crystal	symmetry	case	method	remark	result	lab value
rhombohedral boron nitride	-	atomically thin sheet, 2 layers	r2SCAN+rVV10	-	cleavage energy Ecl 0.4 J m-2	-
SiO₂ (silicon dioxide)	-	(0001) thin film, about 7 Å thick, with S for the outermost O	DFT-LDA	-	conduction band minimum below the vacuum level 4.6 eV	-
antifluorite Na2S	Fm-3m	(111) surface, 15.1 Å film	LAK	-	calculated electronic band gap 3.0 eV	-
orthorhombic Ti₂N₂ClBr	Pmm2	-	PET-MAD-S 1.6+D3(BJ) (machine-learned potential)	-	isotropic shear modulus μ (Hill approximation) 30.78 GPa; polycrystalline Young's modulus (Hill) 75.54 GPa	-
cubic rubidium hexaiodoplatinate	-	(111) surface, 12.9 Å film	r²SCAN	-	conduction band minimum below the vacuum level 4.8 eV	-
orthorhombic SnGeCSi₅	Amm2	-	PET-OMat-S (machine-learned potential)	-	vt (polycrystal) 2.717 km/s; θD from elastic constants 343.4 K	-
CaGa2	P63/mmc	-	DFT-LDA	doubtful: it includes the strain energy of another functional's geometry	formation energy per atom -0.6 eV per atom	formation enthalpy -116 kJ/mol, or -0.402 eV per atom (give or take 0.05, at 298 K, by liquid-gallium solution calorimetry)
tetragonal Al₂GaInN₄	P4̄2m	Zn atom occupying an Al lattice site, 12.5% Zn	GGA-PBEsol	-	lattice constant a 4.579 Å; c lattice constant 4.549 Å; avg. dopant–NN distance (4 neighbors) 2.032 Å; relative change in mean atomic volume 0.838 %	-
cubic NbC (niobium monocarbide)	F4̄3m	(110) surface, 6.8 Å film	GGA-PBEsol	-	surface formation energy 2.2 J m-2	NbC (Fm-3m): mean surface energy 2.35 J/m²
rhombohedral Pt₃Se₄S₂	R3	atomically thin sheet, 2 layers	PBE+D3(BJ)	-	cleavage energy Ecl 0.7 J m-2	-
BiSbSeTe2	R3m	sheet, 1 layer	DFT-LDA	-	valence band maximum below the vacuum level 5.2 eV	-
tetragonal PbHfBa₂O₆	P4/mmm	-	GGA-PBEsol	-	mean atomic volume 15 Å³ per atom	-